Computed values

Formula	Space group	Method	Remark	Result	lab value
S4 Ti1 V2	Pmna, no. 53	DFT-r2SCAN	-	maximum local magnetic moment 1.92 μ_B; saturation magnetic polarisation Js 0.00 T; E(lowest non-FM order) − E(FM) -174 meV per magnetic atom	-
Ba1 Cr1 H6 Ru1	Cc, no. 9	DFT-r2SCAN	-	maximum local magnetic moment 2.76 μ_B; saturation magnetic polarisation Js 0.00 T; E(lowest non-FM order) − E(FM) -36 meV per magnetic atom	-
Fe2 Mn1 O4	I212121, no. 24	r2SCAN+U	-	maximum local magnetic moment 4.19 μ_B; saturation magnetic polarisation Js 0.00 T; E(lowest non-FM order) − E(FM) -193 meV per magnetic atom	Fe2 Mn1 O4 (Fd-3m): saturation magnetisation 0.515 T (298 K); Fe2 Mn1 O4 (spinel, Fd-3m): ordered moment 4.6 μB (for Mn, 4.2 K, tetrahedral A-site average, about 81% Mn, rest Fe, neutron diffraction)
F12 K2 Ni3	P-4m2, no. 115	r2SCAN+U	the magnetic order is undecided	maximum local magnetic moment 1.56 μ_B; saturation magnetic polarisation Js 0.14 T; magnitude of the spin polarisation of the Fermi-level density of states 80 %; E(lowest non-FM order) − E(FM) 0.0 meV per magnetic atom	-
As1 Bi1 Ni1 O5	P-1, no. 2	r2SCAN+U	-	maximum local magnetic moment 1.71 μ_B; saturation magnetic polarisation Js 0.00 T; E(lowest non-FM order) − E(FM) -2 meV per magnetic atom	-
Mn1 Os3	Pmma, no. 51	DFT-r2SCAN	-	maximum local magnetic moment 2.99 μ_B; saturation magnetic polarisation Js 0.00 T; magnitude of the spin polarisation of the Fermi-level density of states 0.0 %; E(lowest non-FM order) − E(FM) -248 meV per magnetic atom	-
Ag1 F6 Mn1	P-1, no. 2	DFT-PBE	-	maximum local magnetic moment 2.20 μ_B; saturation magnetic polarisation Js 0.21 T; E(lowest non-FM order) − E(FM) 28 meV per magnetic atom	-
Np2 Ru2 Sn1	P4/mbm, no. 127	DFT-PBE	-	maximum local magnetic moment 2.94 μ_B; saturation magnetic polarisation Js 0.66 T; magnitude of the spin polarisation of the Fermi-level density of states 75 %; E(lowest non-FM order) − E(FM) 15 meV per magnetic atom	-
F7 Li1 Mg1 V1	Imma, no. 74	r2SCAN+U	the magnetic order is undecided	maximum local magnetic moment 0.78 μ_B; saturation magnetic polarisation Js 0.09 T; E(lowest non-FM order) − E(FM) 0.0 meV per magnetic atom	-
Fe7Ge	Fm-3m	DFT-r2SCAN	-	maximum local magnetic moment 2.93 μ_B; saturation magnetic polarisation Js 2.26 T; magnitude of the spin polarisation of the Fermi-level density of states 42 %; E(lowest non-FM order) − E(FM) 136 meV per magnetic atom	-
ZnFe3O4	P42/mmc	r2SCAN+U	-	maximum local magnetic moment 3.42 μ_B; saturation magnetic polarisation Js 0.00 T; E(lowest non-FM order) − E(FM) -47.1 meV per magnetic atom	-
Mn1 N2 Na2	I-4, no. 82	r2SCAN+rVV10	-	maximum local magnetic moment 2.64 μ_B; saturation magnetic polarisation Js 0.18 T	-
Co1 Sc2 Si2	C2/m, no. 12	DFT-r2SCAN	the magnetic order is undecided	maximum local magnetic moment 0.65 μ_B; saturation magnetic polarisation Js 0.02 T; magnitude of the spin polarisation of the Fermi-level density of states 29 %; E(lowest non-FM order) − E(FM) 0.8 meV per magnetic atom	-
Fe1 K2 Se2	Ibam, no. 72	DFT-r2SCAN	-	maximum local magnetic moment 3.36 μ_B; saturation magnetic polarisation Js 0.00 T; E(lowest non-FM order) − E(FM) -2 meV per magnetic atom	-
Cs3 Ni1 O5 Si1	Cc, no. 9	r2SCAN+U	-	maximum local magnetic moment 0.77 μ_B; saturation magnetic polarisation Js 0.00 T; E(lowest non-FM order) − E(FM) -5 meV per magnetic atom	-
YMgSi	P-62m	DFT-r2SCAN	-	maximum local magnetic moment 0.25 μ_B; saturation magnetic polarisation Js 0.16 T; magnitude of the spin polarisation of the Fermi-level density of states 6 %; E(lowest non-FM order) − E(FM) 40 meV per magnetic atom	-
Co1 Fe1 Mg1 O4	Imma, no. 74	DFT-HSE06	-	maximum local magnetic moment 3.98 μ_B; saturation magnetic polarisation Js 0.16 T; E(lowest non-FM order) − E(FM) -306 meV per magnetic atom	-
Cl6 Cr1 Cs1 V1	P3m1, no. 156	r2SCAN+rVV10	-	maximum local magnetic moment 2.56 μ_B; saturation magnetic polarisation Js 0.00 T; E(lowest non-FM order) − E(FM) -119.6 meV per magnetic atom	-
Mn4WN5	I-4	DFT-r2SCAN	-	maximum local magnetic moment 3.35 μ_B; saturation magnetic polarisation Js 0.00 T; magnitude of the spin polarisation of the Fermi-level density of states 0.0 %; E(lowest non-FM order) − E(FM) -334 meV per magnetic atom	-
Ba1 Mn3 O4	I-42m, no. 121	r2SCAN+U	-	maximum local magnetic moment 4.04 μ_B; saturation magnetic polarisation Js 0.49 T; E(lowest non-FM order) − E(FM) -97 meV per magnetic atom	-
orthorhombic perovskite ScCrO3	-	r2SCAN+U	-	maximum local magnetic moment 2.36 μ_B; saturation magnetic polarisation Js 0.00 T; E(lowest non-FM order) − E(FM) -14 meV per magnetic atom	ordered moment 2.7 μB (for Cr, at 1.5 K, by neutron diffraction, on a powder)
Rh2 Sn1 U1	I4/mmm, no. 139	DFT-r2SCAN	-	maximum local magnetic moment 2.06 μ_B; saturation magnetic polarisation Js 0.41 T; magnitude of the spin polarisation of the Fermi-level density of states 43 %; E(lowest non-FM order) − E(FM) 22 meV per magnetic atom	-
Cl6 Li3 Mn1	C2/m, no. 12	r2SCAN+U	the magnetic order is undecided	maximum local magnetic moment 3.82 μ_B; saturation magnetic polarisation Js 0.00 T; E(lowest non-FM order) − E(FM) -1 meV per magnetic atom	-
O12 Os2 Sr3 Tc2	P-4, no. 81	DFT-r2SCAN	-	maximum local magnetic moment 1.30 μ_B; saturation magnetic polarisation Js 0.00 T	-